Computed values

[TASK] As7 B3 Ga4 (space group #8): calculated widest band gap in the vicinity of the Fermi level = 0.722 eV, calculated highest occupied to lowest unoccupied eigenvalue gap = 0.722 eV
[vdW-DF3-opt2] antiferrodistortive STO: calculated widest band gap in the vicinity of the Fermi level = 1.973 eV, calculated highest occupied to lowest unoccupied eigenvalue gap = 1.973 eV; vs lab value: band gap = 3.26 eV (perovskite, single crystal, 3 K, optical absorption)
[DD-RSH-CAM] SnC2N2S2 (space group P-1), As substituting for S (site 1 of 2), 1 in 8 (remark: doubtful): calculated widest band gap in the vicinity of the Fermi level = 1.671 eV; vs lab value: undoped SnC2N2S2 (P-1): optical gap = 3.37 eV (powder, diffuse reflectance)
[PBEsol] Bi2 S1 Se2 (space group #12), Sn_Bi, substituted fraction x = 1/14: calculated widest band gap in the vicinity of the Fermi level = 0.320 eV, calculated highest occupied to lowest unoccupied eigenvalue gap = 0.000 eV
[HSE06] Cl4 Cs1 K2 Rb1 (space group #10): calculated widest band gap in the vicinity of the Fermi level = 6.253 eV, calculated highest occupied to lowest unoccupied eigenvalue gap = 6.253 eV
[PBEsol+D3(BJ)] As1 Ga2 In3 P4 (space group #119), Zn_In (next to 2 As and 2 P), substituted fraction x = 1/9: calculated widest band gap in the vicinity of the Fermi level = 0.603 eV, calculated highest occupied to lowest unoccupied eigenvalue gap = 0.000 eV
[HSE06] Ag1 Hg2 In1 Te4 (space group #121): calculated widest band gap in the vicinity of the Fermi level = 0.443 eV, calculated highest occupied to lowest unoccupied eigenvalue gap = 0.443 eV
[HSE06] wolframite-type indium vanadate: calculated widest band gap in the vicinity of the Fermi level = 3.040 eV, calculated highest occupied to lowest unoccupied eigenvalue gap = 3.040 eV